Computed values

Compound	Space group	Case	measured	Theory	Remark	Result
NbTiGe4	F222	-	-	PET-MAD-S 1.6 (machine-learned potential)	-	bulk elastic modulus 122 GPa
Sr3P4	Fdd2	(010) surface, 12.9 Å film	-	rSCAN	-	ionization potential 3.40 eV
HAlO2	Pmn21	neutral O vacancy (site 2 of 2), 32-atom cell, from the pure elements	-	SevenNet-l3i5 (machine-learned potential)	-	defect formation energy 4.46 eV
MnP-type PdSi	-	(010) facet, 3.5 Å thick film	-	DFT-PBEsol	-	average DOS within approximately ±0.2 eV of the Fermi level 0.508 states/eV per atom
Hf2ZrSi3O12	P1	-	-	DFT-PBEsol	-	V/N 15.5 Å³/atom
Ba2Te3	I41md	(110) facet, 9.4 Å thick film	-	optB88-vdW	-	electron affinity χ 3.65 eV
β-Ga2O3	C2/m	(100) surface, 17.9 Å film	bulk Ga2O3 (β, C2/m): optical gap 4.7 eV (single crystal, (100) face, UV transmission)	PBE0@PBE	-	calculated E_g 4.73 eV
ordered Si0.5Ge0.5	Cm	S_Ge defect (site 5 of 5), site fraction 1/15	-	vdW-DF-cx	doubtful: it includes the strain energy of another functional's geometry	substitutional energy 1.22 eV
L12 Pt3Pr	-	(111) facet, 4.7 Å thick film	-	PET-OMat-S (machine-learned potential)	-	surface energy 1.02 J/m²
L11 NiCu	R-3m	(10-10) surface, 5.0 Å film	-	vdW-DF-C09	doubtful: it includes the strain energy of another functional's geometry	surface energy 2.86 J/m²
ordered CdS0.5Se0.5	P3m1	V_S^× defect, 36-atom simulation cell, with respect to the elemental phases	-	DFT-PBE	-	defect formation energy 2.75 eV
Ga4As3N	P-43m	Ge_As defect, site fraction 1/12	-	PET-MAD-S 1.6 (machine-learned potential)	-	substitutional energy 1.17 eV
CoCu2	I4/mmm	(100) surface, 6.1 Å film	-	DFT-PBEsol	-	surface energy 2.15 J/m²
rock-salt LiI	-	(110) facet, 4.3 Å thick film	LiI (Fm-3m): electron affinity 1.4 eV	PBEsol+D3(BJ)	-	electron affinity χ 2.14 eV
SnCa3Se4	Pmmm	Ca_Sn^× defect, 32-atom simulation cell, with respect to the elemental phases	-	r²SCAN+D3(BJ)	doubtful: it includes the strain energy of another functional's geometry	defect formation energy -3.93 eV
Ga3TlAu2	Fmm2	-	-	DFT-PBE	-	average distance from Ga to its 15 nearest neighbors 3.301 Å
Ti6CN5	Cmmm	V_Ti^× defect (site 4 of 4), 24-atom simulation cell, with respect to the elemental phases	-	DFT-PBE	-	defect formation energy 4.47 eV
ordered PdGe0.5Si0.5	P4/mmm	(110) facet, 6.5 Å thick film	-	PET-MAD-S 1.6 (machine-learned potential)	-	surface energy 0.87 J/m²
CdZnS2	P3m1	(11-20) surface, 6.0 Å film	-	HSE06@PBE	-	electron affinity χ 3.66 eV
CuAu-type BiNa	-	(110) facet, 19.2 Å thick film	-	DFT-PBEsol	-	average DOS within approximately ±0.2 eV of the Fermi level 0.485 states/eV per atom
MoPBr	P63mc	two-dimensional crystal, 1L	-	PBE+D3(BJ)	-	cleavage energy 0.95 J/m²
2H-AlN	-	-	band gap 6.2 eV (wurtzite, 298 K)	HSE06@PBE	-	calculated maximum gap around the Fermi energy 5.392 eV; calculated HOMO-LUMO energy gap ΔE_HL 5.392 eV
ordered BaZr0.5Ti0.5O3	P4/mmm	-	BaZr0.5Ti0.5O3 (alloy, Pm-3m): band gap 3.3 eV (diffuse reflectance)	DFT-r2SCAN	-	calculated E_g 2.70 eV
ZrMoN2	P-6m2	(11-20) surface, 6.0 Å film	-	DFT-PBE	-	avg. NN distance r_NN 2.069 Å; slab thickness between the outermost nuclei 4.645 Å; min. internuclear distance 1.987 Å
Li2ScBiS4	C2/m	-	-	HSEsol	-	calculated direct band gap 2.735 eV
tetragonal SiS2	I-42d	As substituting for S, 25% As	-	DFT (LDA)	-	net spin magnetization integrated over the cell 0.947 μ_B; largest on-site spin moment 0.375 μ_B
CaF2-type NiSi2	-	(110) facet, 9.5 Å thick film	-	DFT-PBE	-	average DOS within approximately ±0.2 eV of the Fermi level 0.327 states/eV per atom
InNa5Se2S2	P21	-	-	vdW-DF-cx	-	m_e* 0.26 m_e
MoVS4	P-6m2	Cl substituting for S (next to 3 Mo), 1 in 16	-	PBE+D3(BJ)	-	average DOS within approximately ±0.4 eV of the Fermi level 0.415 states/eV per atom; spin polarisation in the vicinity of the Fermi level -8.52 %; net spin magnetization integrated over the cell 1.291 μ_B; largest on-site spin moment 0.294 μ_B
GaAgO2	P3m1	(11-20) facet, 9.6 Å thick film	-	DFT-PBE	doubtful: the cells may differ in a second way, such as a distortion that only some of them made, so their differences needn't come from the stated change	surface energy 0.02 J/m²
AuCu	P-6m2	(11-20) surface, 7.1 Å film	-	DFT-r2SCAN	-	work function Φ 4.80 eV
ordered Sc0.5Al0.5N	P3m1	C_N defect (next to 1 Al and 3 Sc), site fraction 1/18	-	DFT-PBEsol	-	net spin magnetization integrated over the cell 1 μ_B; largest on-site spin moment 0.364 μ_B